DFT results

InGaSe2 in P3m1, sheet, 3 layers | r2SCAN+D3(BJ) | conduction-band effective mass: 0.15 m_0
ordered Zn₀.₇₅Cd₀.₂₅Se in Amm2 | vdW-DF-cx | theoretical energy band gap: 1.1 eV [experiment: Zn0.75Cd0.25Se (alloy, F-43m): band gap 2.46 eV (film, 15 K, photoluminescence)]